Computed values

orthorhombic ZnGeN$_{2}$ (Pna2$_{1}$), (001) in-plane biaxial strain of +2.25%, no out-of-plane cell relaxation; HSE06; calculated band gap 3.02 eV; vs lab value: unstrained ZnGeN2 (beta-NaFeO2-type orthorhombic, Pna21): band gap = 3.4 eV (powder, UV-vis diffuse reflectance)